According to HSE06@PBE, tetragonal MgHgI4 (P-4m2) has a calculated minimum direct energy gap of 2.676 eV.
According to LDA, monoclinic TiIr3O8 (P2/m) has a V/N of 10.4 Å3/atom.
According to GGA-PBEsol, a two-dimensional crystal of NbSnS4 has a work function of 6.10 eV.
According to GGA-PBEsol, C11b tungsten disilicide has a unit-cell parameter a of 3.204 Å, a c of 7.819 Å, a volumetric mass density of 9.929 g/cm3, a mean NN distance of 2.595 Å, a shortest center-to-vertex distance in the Si coordination polyhedron of 2.588 Å and a longest Si bond length in the first coordination shell of 2.623 Å. As measured, WSi2 (I4/mmm) has a = 3.218, c = 7.896 Å (MoSi2 type) and a density of 9.8 g/cm³.
At the GGA-PBE level, wurtzite gallium(III) nitride ((0001) biaxial strain, ε = +1.5%) shows an out-of-plane strain normal to (0001) of -0.668 %.
According to GGA-PBE, orthorhombic RuSbAs (Pmn2_1) has a longest As bond length in the first coordination shell of 2.719 Å.
According to GGA-PBEsol, trigonal In2GaN3 (P3m1) has a Voigt–Reuss–Hill shear modulus of 60.91 GPa, a Young's modulus (Voigt–Reuss–Hill average) of 160.5 GPa, a C11 of 240.6 GPa, a C12 of 100.1 GPa, a C13 of 86.97 GPa and a C33 of 293.7 GPa.
According to r2SCAN+D4, alpha′-Ag3In (Pm-3m) (+1.6% biaxial strain in the (111) plane) has a V/N of 18.3 Å3/atom. Experiment gives unstrained Ag3In (Pm-3m) a volume of 17.79 Å³/atom (diffraction).